Computed values

crystal  symmetry  system  method  remark  result  experiment
ZrTiO4  P2/c  (001) surface, 10.2 Å film  GGA-PBE  -  specific surface energy 1.04 J/m²  -
CdCl2  R-3m  sheet, 2 layers  PBE0@PBE  -  electron affinity (EA) 3.53 eV  -
AgPb  Pm-3m, no. 221  -  GGA-PBE  -  a 3.662 Å; volumetric mass density 10.65 g cm⁻³; average nearest-neighbour interatomic distance 3.172 Å; separation of the closest pair of atoms 3.172 Å  -
In3GaP4  P-43m, no. 215  -  GGA-PBE  -  harmonic mean of the directional hole effective masses 0.124 m_0  -
GdN  Fm-3m  -  GGA-PBEsol  -  DOS within ~0.2 eV of E_F 0.069 states/eV per atom; DOS spin polarization near E_F 61.25 %; largest local magnetic moment (spin contribution) 6.909 Bohr magnetons  GdN (Fm-3m): ordered moment = 7 μB (film, 79.4 nm, for Gd, SQUID saturation magnetisation)
B2Al3P4As  R3m, no. 160  Ge(P) (site 2 of 4), 1 out of 16  GGA-PBEsol  doubtful  substitution energy E_sub 0.62 eV  -
Ac2O2BrCl  P4mm, no. 99  S(Cl), 1 out of 4  r²SCAN  -  substitution energy E_sub 3.04 eV  -
ScAlN2  C2/m, no. 12  (010) slab, 7.6 Å thin film  PW91  -  IP 3.85 eV  -
Fe2Ni  I4/mmm, no. 139  neutral N(i), 27-atom simulation cell, Ni-rich chemical potentials  r²SCAN  doubtful: it includes the strain energy of another functional's geometry  defect formation energy 0.41 eV  -
CaBi2  Cmcm  -  revPBE+D3(BJ)  -  formation energy per atom -0.65 eV per atom  -
α-cristobalite SiO2  P41212  (001) surface, 10.6 Å film  PW91  -  calculated direct band gap 4.095 eV  bulk SiO2 (P42/mnm): optical gap = 8.75 eV (single crystal, 290 K, optical absorption threshold)
S  P3_221, no. 154  -  PBE+D3(BJ)  -  c-axis lattice parameter 4.432 Å; volumetric mass density 2.283 g cm⁻³; average nearest-neighbour interatomic distance 2.088 Å; mean separation ⟨d⟩ between sulfur and its 2 closest neighbors 2.088 Å  S (α, orthorhombic, Fddd): density = 2.09 g/cm³ (298 K)
WS2  P63/mmc  sheet, 4 layers  HSE06@PBE  -  calculated band-gap energy 1.52 eV  WS2 (P63/mmc): optical gap = 1.98 eV (nanostructure, 1 layer, room-temperature photoluminescence)
AlGa3O6  Cm  neutral Ga vacancy (site 3 of 3), 30-atom cell  revTPSS  -  net spin magnetization integrated over the cell 3 Bohr magnetons; largest local magnetic moment (spin contribution) 0.635 Bohr magnetons  -
Li2NbBiO6  R3, no. 146  -  MACE-MPA-0 (machine-learned potential)  -  formation energy per atom -1.96 eV per atom  -
SiGe7  P3m1, no. 156  B(Ge) (site 5 of 7), 1 out of 28  GGA-PBE  doubtful: it includes the strain energy of another functional's geometry  substitution energy E_sub 0.96 eV  -